First-principles data

formula & space group & case & theory & remark & V/N [Å³ per atom] & experiment \\
\hline
trigonal TiSbI & P3m1, No. 156 & at 1 gigapascals & LDA & - & 24.6 & - \\
orthorhombic RhNiCuAl$_{3}$ & Amm2, No. 38 & - & PET-OMat-S (machine-learned potential) & - & 13.0 & - \\
hexagonal ordered InGa$_{0.5}$Al$_{0.5}$O$_{3}$ & P-6m2, No. 187 & - & SevenNet-0 (machine-learned potential) & - & 11.6 & - \\
GePb3 & P-4m2 & - & GGA-PBE & - & 38.5 & - \\
strontium niobium gold oxide Sr2NbAuO6 & Fm-3m & - & MACE-MPA-0 (machine-learned potential) & - & 14.1 & - \\
LaSc3N4 & Cmmm & Cmmm order & GGA-PBE & - & 13.3 & - \\
orthorhombic Tl$_{4}$AgInH$_{8}$ & Cmmm, No. 65 & - & GGA-PBE & - & 19.2 & - \\
rhombohedral MgIn$_{2}$GeO$_{6}$ & R3, No. 146 & - & SevenNet-l3i5 (machine-learned potential) & - & 11.5 & - \\
inverse spinel magnesium gallate & Imma, No. 74 & - & vdW-DF & - & 11.0 & - \\
InScO3 & P3m1 & - & SevenNet-0 (machine-learned potential) & - & 12.3 & - \\
trigonal Co$_{2}$NiSi$_{6}$ & P-3m1, No. 164 & - & PET-OMAD-S (machine-learned potential) & - & 12.6 & - \\
monoclinic NbW$_{6}$MoPt$_{4}$ & Pm, No. 6 & (010)-plane biaxial strain: -1% & SevenNet-l3i5 (machine-learned potential) & - & 15.9 & - \\
fluorite-type cobalt disilicide & - & [111] axis strained uniaxially by +1% & GGA-PBE & - & 12.9 & unstrained CoSi2 (Fm-3m): volume 12.87 Å³/atom (diffraction) \\
trigonal SrAl$_{2}$Si$_{2}$ & P-3m1, No. 164 & - & vdW-DF-C09 & - & 22.4 & - \\
hexagonal TiMoS$_{4}$ & P-6m2, No. 187 & - & GFN1-xTB (tight binding) & doubtful: it relaxed to a cell whose proportions differ from the given one's by over 8% & 17.6 & - \\
rhombohedral ordered Ge$_{0.4}$Si$_{0.6}$ & R3m, No. 160 & (0001)-plane biaxial strain: +1% & GFN1-xTB (tight binding) & - & 23.1 & - \\
rhombohedral NiMn$_{2}$SnO$_{6}$ & R3, No. 146 & - & GGA-PBE & not the ground state & 10.9 & - \\
Zn2SSe & Cm & - & Stillinger-Weber (force field) & - & 21.5 & - \\
monoclinic Ag$_{2}$CuO$_{3}$ & C2/c, No. 15 & [100] axis strained uniaxially by +4.5% & GGA-PBEsol & - & 12.9 & - \\
hexagonal AlB$_{3}$P$_{4}$ & P-6m2, No. 187 & - & PET-OMat-S+D3(BJ) (machine-learned potential) & - & 18.2 & - \\
monoclinic In$_{4}$BP$_{5}$ & Cm, No. 8 & (001)-plane biaxial strain: -2% & r²SCAN & - & 21.8 & - \\
rhombohedral LaLuAl$_{2}$O$_{6}$ & R32, No. 155 & [0001] axis strained uniaxially by +1% & GGA-PBEsol & - & 10.5 & - \\
monoclinic ordered Si$_{0.5}$Ge$_{0.125}$Sn$_{0.375}$ & Cm, No. 8 & [100] axis strained uniaxially by +2% & PET-MAD-S 1.6 (machine-learned potential) & - & 25.9 & - \\
orthorhombic Hg$_{7}$S$_{6}$Se & Imm2, No. 44 & - & r²SCAN & - & 26.6 & - \\